DFT-PBEsol run on PtCoW2Nb4 (space group R-3m) finished: atomic volume = 15.9 Å³ per atom
DFT-HSE06 run on CoB (space group P-6m2) finished: atomic volume = 8.0 Å³ per atom [measured: CoB (Pnma): volume = 7.86 Å³/atom (diffraction)]
rVV10 run on La2CCl2 (space group P-3m1) finished: atomic volume = 26.3 Å³ per atom
DFT-r2SCAN run on PbHfS3 (space group R3c), -1.6% biaxial strain in the (0001) plane finished: atomic volume = 23.5 Å³ per atom [measured: unstrained PbHfS3 (Pnma): volume = 23.40 Å³/atom (diffraction)]
DFT-PBEsol run on Cd2TeSO8 (space group P-4m2) finished: atomic volume = 27.2 Å³ per atom
SCAN run on BeSe2 (space group Pnnm), under 6 GPa finished: atomic volume = 16.5 Å³ per atom
r2SCAN+rVV10 run on Ta5WMn4 (space group P4/mmm), at 3 GPa finished: atomic volume = 14.4 Å³ per atom
AM05 run on CdMgS2 (space group P3m1) finished: atomic volume = 23.9 Å³ per atom
CHGNet 0.3.0+D3(BJ) (machine-learned potential) run on Zn2Si2PSb2As (space group C2), (001)-plane biaxial strain: +3% (remark: doubtful: it relaxed to a cell whose proportions differ from the given one's by over 8%) finished: atomic volume = 23.4 Å³ per atom
BEEF-vdW run on TiZrSnS6 (space group R3) finished: atomic volume = 24.0 Å³ per atom
DFT-r2SCAN run on Fe6ZrGe4Si2 (space group P6/mmm) (remark: doubtful: this method may have relaxed the cell to another structure than the given one) finished: atomic volume = 13.6 Å³ per atom
DFT (LDA) run on alpha-LiIO3, +1% uniaxial deformation along [0001] finished: atomic volume = 12.2 Å³ per atom [measured: unstrained LiIO3 (P63): volume = 13.44 Å³/atom (diffraction)]
PET-MAD-S 1.6 (machine-learned potential) run on Ni2YB2 (space group Fddd) (remark: doubtful: it relaxed to a cell whose proportions differ from the given one's by over 8%) finished: atomic volume = 12.3 Å³ per atom
SevenNet-l3i5 (machine-learned potential) run on L12 AuCu3 (space group Pm-3m) finished: atomic volume = 13.4 Å³ per atom [measured: volume = 13.08 Å³/atom (diffraction)]
DFT-r2SCAN run on Ca5Ag4Al (space group P4/mmm) finished: atomic volume = 25.2 Å³ per atom
MS1 run on Nb2V2Si4As3P (space group I4mm) finished: atomic volume = 14.9 Å³ per atom
DFT-PBEsol run on Nb2MgO6 (space group P-31m) finished: atomic volume = 11.6 Å³ per atom [measured: Nb2MgO6 (Pbcn): volume = 11.31 Å³/atom (diffraction)]
PET-OMat-S (machine-learned potential) run on Ag2CuInS4 (space group Fmm2) finished: atomic volume = 22.5 Å³ per atom
DFT-r2SCAN run on rock-salt YN finished: atomic volume = 14.7 Å³ per atom [measured: volume = 14.65 Å³/atom (diffraction)]
PET-OMat-S (machine-learned potential) run on SnCo4Sc5 (space group P4/mmm) finished: atomic volume = 16.8 Å³ per atom
DFT-PBEsol run on AlNi5Mn (space group P4/mmm) (remark: not the ground state) finished: atomic volume = 11.8 Å³ per atom
r2SCAN+rVV10 run on AgPd3Fe (space group Cmcm) finished: atomic volume = 14.7 Å³ per atom
DFT-r2SCAN run on PtFe2 (space group P-3m1), under 10 GPa finished: atomic volume = 12.8 Å³ per atom
DFT-PBEsol run on CoFeTiSi (space group P4_222) finished: atomic volume = 11.4 Å³ per atom